Simulation summary

Within DFT-LDA, Mg2SbN3 (Cmc21, orthorhombic) (with the lattice vectors of Mg2AsN3) is found to have a calculated lowest direct bandgap of 2.021 eV.
Na3In3SeS5 (P31m) was studied in GW (G0W0 from HSE06), where its calculated lowest direct bandgap equals 3.320 eV.
Within HSE06 hybrid DFT, Rb2LiYI6 (Fm-3m, cubic) is found to have a calculated lowest direct bandgap of 4.031 eV.
Within PBEsol+D3, fluorite CdF2 (Fm-3m) (-2.25% uniaxial strain along [111]) is found to have a calculated lowest direct bandgap of 3.415 eV. In experiments on unstrained CdF2 (Fm-3m), the smallest direct gap is 8.4 eV.
CaWO4 (calcium tungsten oxide) (P2/c, monoclinic) ((100) biaxial strain, ε = +0.8%) was studied in HSE06 hybrid DFT, where its calculated lowest direct bandgap equals 5.088 eV.
ScO2 (scandium dioxide) (C2/m, monoclinic) (uniaxially strained by -1.5% along [100]) was studied in HSE06 hybrid DFT, where its calculated lowest direct bandgap equals 5.410 eV, its strain energy equals 1.840 meV per atom and its σ_uniaxial (tensile > 0) equals -3.677 GPa.
NaLiCuPS4 (I-4, tetragonal) ((001) biaxial strain, ε = +1.6%) was studied in WC, where its calculated lowest direct bandgap equals 1.939 eV.
MgCd3Hg2Se6 (P3m1) was studied in HISS+SOC, where its calculated lowest direct bandgap equals 1.039 eV and its harmonic average of the effective mass of holes over crystal directions equals 0.246 m0.
Rb2AcBiS4 (P2/m, monoclinic) (pressure: 4 GPa) was studied in PBEsol+SOC, where its calculated lowest direct bandgap equals 1.889 eV.
ordered Ge0.25Si0.75 (P-6m2, hexagonal) was studied in HSE06 hybrid DFT, where its calculated lowest direct bandgap equals 1.401 eV.
Within DD-RSH-CAM, MgZrTeO6 (P312, trigonal) ((11-20) biaxial strain, ε = +2%) is found to have a calculated lowest direct bandgap of 6.009 eV.
Within QSGW, SrCa2SSe2 (Immm, orthorhombic) ((001) biaxial strain, ε = -1.2%) is found to have a calculated lowest direct bandgap of 4.778 eV.
K2GaF5 (P4/mmm, tetragonal) (with the lattice vectors of K2AlF5) was studied in HSE06 hybrid DFT, where its calculated lowest direct bandgap equals 8.250 eV.
Within DFT-LDA, BaIn2O4 (Fd-3m, cubic) (pressure: 4.5 GPa) is found to have a calculated lowest direct bandgap of 1.933 eV. In the lab, BaIn2O4 (monoclinic, P21/c) at ambient pressure shows a band gap of 2.8 eV (powder, diffuse reflectance).
Within r2SCAN meta-GGA, ordered SrS0.25Se0.75 (Pmmm, orthorhombic) is found to have a calculated lowest direct bandgap of 2.697 eV.
Within GGA-PBEsol, Ti2Si3C5 (Imm2, orthorhombic) is found to have a calculated lowest direct bandgap of 1.104 eV.